Simulation summary

| crystal | space group | theory | remark | result | experiment |
|---|---|---|---|---|---|
| SmMn6Ge6 | P6/mmm | r2SCAN meta-GGA | 4f moments left out | maximum local magnetic moment 2.48 Bohr magnetons; magnetic polarization J 0.00 T; modulus of the electron spin polarization P(E$_F$) 0.00 %; ferromagnetic stabilization energy relative to the lowest competing magnetic order -16 meV per magnetic atom | - |
| Na$_{17}$Fe$_5$O$_{16}$ | Cm, No. 8 | r2SCAN+U | the magnetic order is undecided | maximum local magnetic moment 3.67 Bohr magnetons; magnetic polarization J 0.11 T; ferromagnetic stabilization energy relative to the lowest competing magnetic order -122 meV per magnetic atom | - |
| Ce$_2$NiPtSn$_2$ | Pmc2$_1$, No. 26 | r2SCAN meta-GGA | the magnetic order is undecided | maximum local magnetic moment 0.94 Bohr magnetons; magnetic polarization J 0.00 T; modulus of the electron spin polarization P(E$_F$) 0.00 %; ferromagnetic stabilization energy relative to the lowest competing magnetic order -3 meV per magnetic atom | - |
| Fe$_3$AlSi$_2$ | P6/mmm, No. 191 | r2SCAN meta-GGA | - | maximum local magnetic moment 1.96 Bohr magnetons; magnetic polarization J 0.00 T; modulus of the electron spin polarization P(E$_F$) 0.00 %; ferromagnetic stabilization energy relative to the lowest competing magnetic order -38 meV per magnetic atom | - |
| μ-Mo$_6$Fe$_7$ | - | r2SCAN meta-GGA | - | maximum local magnetic moment 2.71 Bohr magnetons; magnetic polarization J 0.00 T; modulus of the electron spin polarization P(E$_F$) 0.00 %; ferromagnetic stabilization energy relative to the lowest competing magnetic order -25 meV per magnetic atom | - |
| Bi$_2$MgMnO$_6$ | C2/c, No. 15 | r2SCAN+U | - | maximum local magnetic moment 2.60 Bohr magnetons; magnetic polarization J 0.00 T; ferromagnetic stabilization energy relative to the lowest competing magnetic order -3 meV per magnetic atom | - |
| GdIr$_2$Ga$_2$ | P4/nmm, No. 129 | r2SCAN meta-GGA | the magnetic order is undecided | maximum local magnetic moment 7.07 Bohr magnetons; magnetic polarization J 0.92 T; modulus of the electron spin polarization P(E$_F$) 0.00 %; ferromagnetic stabilization energy relative to the lowest competing magnetic order 0.0 meV per magnetic atom | - |
| Fe$_8$Ga | I4/mmm, No. 139 | OFR2 | - | maximum local magnetic moment 2.36 Bohr magnetons; magnetic polarization J 2.03 T; modulus of the electron spin polarization P(E$_F$) 9 %; ferromagnetic stabilization energy relative to the lowest competing magnetic order 74 meV per magnetic atom | - |
| BaRuB | P4/nmm, No. 129 | vdW-DF3-opt2 | - | maximum local magnetic moment 0.07 Bohr magnetons; magnetic polarization J 0.07 T; modulus of the electron spin polarization P(E$_F$) 11 % | - |
| LiBa$_3$Os$_2$O$_9$ | P6$_3$/mmc, No. 194 | r2SCAN meta-GGA | - | maximum local magnetic moment 0.63 Bohr magnetons; magnetic polarization J 0.17 T; modulus of the electron spin polarization P(E$_F$) 100 %; ferromagnetic stabilization energy relative to the lowest competing magnetic order 5 meV per magnetic atom | - |
| YRuO3 | Pnma | r2SCAN meta-GGA | - | maximum local magnetic moment 0.58 Bohr magnetons; magnetic polarization J 0.00 T; ferromagnetic stabilization energy relative to the lowest competing magnetic order -9 meV per magnetic atom | ordered moment = 0.33 μB (for Ru, 1.7 K, neutron powder diffraction) |
| V$_3$Au$_2$ | I4/mmm, No. 139 | r2SCAN meta-GGA | - | maximum local magnetic moment 1.50 Bohr magnetons; magnetic polarization J 0.00 T; modulus of the electron spin polarization P(E$_F$) 0.00 %; ferromagnetic stabilization energy relative to the lowest competing magnetic order -62 meV per magnetic atom | - |